Formula	Symmetry	System	expt.	Method	Remark	Maximum atom-resolved spin moment [Bohr magnetons]
ilmenite NiTiO3	R-3	-	ordered moment 2.25 μB (powder, for Ni, neutron diffraction)	LDA+U	not the ground state	1.647
rhombohedral ordered AlP0.75As0.25	No. 160	neutral point defect Vac_As, 32 atoms per supercell	-	DFT-PBE	-	0.047
huebnerite MnO4W	-	(001) face, film thickness 5.0 Å	-	PBE+U	-	4.463
tetragonal MoO10V2W	No. 81	two-dimensional crystal, 2 layers thick	-	vdW-DF-C09	-	0.864
monoclinic CsH2O4P	No. 11	neutral point defect Vac_Cs, 32 atoms per supercell	-	DFT (r2SCAN)	doubtful: the cell's symmetry or starting geometry may have kept it from a lower structure	0.135
hexagonal In2MnO6Ti	No. 187	-	-	DFT (LDA)	-	3.141
rutile F2Mn	-	(001) face, film thickness 6.6 Å	-	WC	not the ground state	4.474
orthorhombic O4VW	No. 65	-	-	hybrid DFT (HSE06)	not the ground state	1.444
rhombohedral IrMgO6Sr3	No. 167	-	-	DFT (r2SCAN)	-	0.441
Mg2CoO4	Fd-3m	-	-	LDA+U	-	3.125
monoclinic Hf2NbO8Ti	No. 12	-	-	HSEsol	-	0.663
tetragonal CoLiO4P	No. 82	(100) face, film thickness 7.1 Å	-	WC	-	2.590
rhombohedral AgCrS2	No. 160	-	ordered moment 2.66 μB (for Cr, at 1.5 K, by neutron diffraction, on a powder)	rev-vdW-DF2	-	2.877
TiAl3O6	R3	-	-	hybrid DFT (HSE06)	-	0.688
TiV3O8	P2/m	-	-	hybrid DFT (HSE06)	-	0.853
VF2	P42/mnm	-	-	LDA+U	-	2.638
tetragonal GeO8SiZr2	No. 82	point defect Ta_Zr (site 1 of 2), sublattice concentration 1/4	-	DFT-PBEsol	doubtful	0.673
A-type La2O3	-	point defect P_O (6-fold site), +1.5% biaxial strain in the (0001) plane, 1/18 doping	-	DFT-PBEsol	doubtful	0.259
ringwoodite (Mg2O4Si)	-	point defect Sb_Si, sublattice concentration 1/4	-	mBJ	-	0.213
monoclinic BiBr2P2V	No. 6	two-dimensional crystal, 2 layers thick	-	PBE+D3(BJ)	-	0.410
tetragonal O4TaTi	No. 119	-	-	DFT-PBEsol	-	0.644
monoclinic AlN6Sc2Y3	No. 10	neutral point defect Vac_Y (site 1 of 2), 24 atoms per supercell	-	DFT-PBE	-	0.118
rhombohedral CrNaSSe	No. 160	-	-	DFT-PBEsol	-	3.354
orthorhombic AuLa4LiO8	No. 65	point defect Ba_La (site 2 of 2), sublattice concentration 1/8	-	PBEsol+D3	-	0.064
orthorhombic KMgP	No. 67	neutral point defect Cu_i, (110) biaxial strain ε = -4.5% (indexed on the ordered crystal's axes), 24 atoms per cell	-	DFT (r2SCAN)	-	0.071
rhombohedral MgPbSeTe	No. 160	neutral point defect Cu_i, 28 atoms per supercell	-	hybrid DFT (HSE06)	-	0.074
ZrTiVN3	P3m1	neutral N vacancy (next to 3 Ti and 3 V), 24-atom cell	-	DFT-PBE	doubtful	0.808
A-type Ce2O3	-	-	-	hybrid DFT (HSE06)	-	0.963
monoclinic O4SeV	No. 14	-	-	SCAN	-	1.020
VTaO4	I-4m2	-	-	DFT-PBE	-	1.823
rhombohedral Cr2GeSiTe6	No. 146	two-dimensional crystal, 4 layers thick	-	LDA+U	-	3.485
WTi3O8	Cmmm	-	-	DFT (r2SCAN)	-	0.384